DFT results

1. V3SnPb2SrTlO12 (space group P-1, No. 2), (001) facet: r2SCAN surface energy σ 0.2 J m-2
2. lanthanum orthovanadate (LaVO4) (space group I41/a, No. 88), neutral O-site vacancy, O-rich: r²SCAN+rVV10 E_form 5.2 eV
3. ReMoSi4 (space group P4/mmm, No. 123), (110) facet: r2SCAN electron work function 4.5 eV
4. Au3Pd6H (space group Pmmn, No. 59): r2SCAN bulk modulus B 168 GPa
5. La4Be2Al2O11 (space group C2): r2SCAN theoretical density 6.21 g/cc, energy above the convex hull of competing phases 39 meV atom⁻¹, cohesive energy of the solid 6.71 eV atom⁻¹
6. Re3Mo4W5Si24 (space group C2/m, No. 12): r2SCAN net magnetic moment μ 0.0 μB per atom
7. ZrPbBa3O7 (space group I4mm, No. 107), (101) facet: r2SCAN surface energy σ 0.9 J m-2
8. VHgO3 (space group P-1, No. 2): r²SCAN+rVV10 bulk modulus B 52 GPa
9. Zn2GeTe4 (space group P-3m1, No. 164), (01-14) facet: r²SCAN+rVV10 electron work function 5.0 eV
10. Os3AlSi2 (space group P-3m1): r2SCAN net magnetic moment μ 0.0 μB per atom
11. LaNbO4 (space group I41/a): HSE06 computed lowest direct bandgap 5.93 eV, computed band gap in the presence of spin-orbit coupling 5.88 eV, theoretical density 5.80 g/cc, energy above the convex hull of competing phases -84 meV atom⁻¹ [measured: LaNbO4 (C2/c): optical gap = 4.35 eV (from a fit that allows for excitons, at an unstated temperature, by diffuse reflectance, on a powder); LaNbO4 (monoclinic fergusonite, C2/c): band gap = 4.35 eV (powder, UV-vis diffuse reflectance); LaNbO4 (monoclinic, C2/c): density = 5.906 g/cm³ (powder, X-ray density, XRD unit cell)]
12. Dy5AsS5 (space group C2/m, No. 12): r2SCAN (remark: 4f moments left out) net magnetic moment μ 0.0 μB per atom